Calculated properties

We ran LDA (VWN) on Al₂As₃Ga (space group I-4m2) and found that its calculated band gap is 0.9 eV.
When Pt₂TaY (space group Amm2) is calculated with SCAN, the mean density of states in a window of roughly ±0.2 eV centred on EF is 0.479 states/eV per atom and the mean Fermi speed is 4.115 10⁵ m/s.
When a two-dimensional (2D) nanosheet of S₂Sb₂SnTe₂ is calculated with HSE06@PBE, the calculated minimum direct energy gap is 0.599 eV.
When Ca2Cr2O5 (space group Pbam) (+2% biaxial strain in the (001) plane) is calculated with optB88-vdW (remark: not the ground state), the magnetic moment is 0.7 Bohr magnetons per atom.
We ran PBE on ordered LiNb₀.₅Ta₀.₅O₃ (space group R3) and found that its mean atomic volume is 11 A^3/atom.
We ran PBE+D3 on a two-dimensional (2D) nanosheet of bismuth sulfide (Bi₂S₃) (+1.2% biaxial strain in its plane) and found that its E_vac − E_CBM is 5.4 eV.
We ran PBEsol on GaLaNi₂Si (space group I4mm) and found that its heat of formation is -0.7 eV/atom.
We ran PET-MAD-S 1.6 (machine-learned potential) on GeSiO4 (space group P21) (+0.75% biaxial strain in the (001) plane) and found that its mean atomic volume is 15 A^3/atom.
We ran PBE0 on Al₃As₂Sb (space group P3m1) and found that its calculated band gap is 2.1 eV.
We ran PBEsol on AsBrV (space group Cmmm) (at 1 GPa) and found that its mean atomic volume is 20 A^3/atom.
When AsLi₃Te₄ (space group I-42m) is calculated with PBE, the mh* (harmonic average over directions) is 0.711 m_0.
We ran HSE06 on cubic perovskite barium ruthenate (space group Pm-3m) and found that its largest atomic spin magnetic moment is 1.348 μ_B.
When cubic gallium phosphide is calculated with B3LYP, the calculated band gap is 2.8 eV. Experiment gives it a band gap of 2.3 eV (zinc-blende, indirect).
When ordered SnS₀.₂₅Se₀.₇₅ (space group Pm) (at 6 GPa) is calculated with rev-vdW-DF2, the a-axis length is 4.159 Å, the lattice parameter b is 4.067 Å, the c lattice constant is 11.07 Å, the density ρ is 6.593 g/cc, the mean distance to the closest neighbouring atom is 2.695 Å and the ⟨dNN⟩ (Sn site, 5-fold coordination) is 2.879 Å.
When α-gallium oxide (space group R-3c) is calculated with PBEsol, the mh* (harmonic average over directions) is 1.361 m_0.
When germanium tetrabromide (GeBr₄) (space group P-43m) (+1.5% biaxial strain in the (001) plane) is calculated with LDA, the E_strain is 0.594 meV/atom and the mean in-plane stress (negative in compression) is 0.196 GPa.
When F₄FeKNa (space group Amm2) is calculated with PBEsol, the magnetic moment is 0.0 Bohr magnetons per atom.
When BGaIn₂N₄ (space group Cm) is calculated with rSCAN, the effective mass of electrons is 0.12 m_0.
We ran MACE-MPA-0 (machine-learned potential) on ordered Mg₀.₂₅Zn₀.₇₅S₀.₂₅Se₀.₇₅ (space group Pm) (+1% biaxial strain in the (001) plane) and found that its E_strain is 0.932 meV/atom and its mean in-plane stress (negative in compression) is 0.626 GPa.
We ran CHGNet 0.3.0 (machine-learned potential) on cadmium sulfide (CdS) (space group P6₃mc) and found that its mean atomic volume is 26 A^3/atom. Measurements on CdS (F-43m) find a volume of 24.81 Å³/atom (diffraction).
We ran r2SCAN on α-quartz SiO2 (space group P3221) (+0.5% biaxial strain in the (0001) plane) (remark: doubtful) and found that its mh* (harmonic average over directions) is 3.246 m_0.
When ordered HgS₀.₂Se₀.₈ (space group R3m) (-1% uniaxial strain along [0001]) is calculated with Stillinger-Weber (force field), the mean atomic volume is 27 A^3/atom.
We ran PBE+U on CuF₆MnRb (space group P-1) and found that its magnetic moment is 0.0 Bohr magnetons per atom.
When Al₂Ni (space group I4/mmm) is calculated with PBEsol, the lowest zone-center optical phonon frequency (negative if imaginary) is 202.9 cm^-1.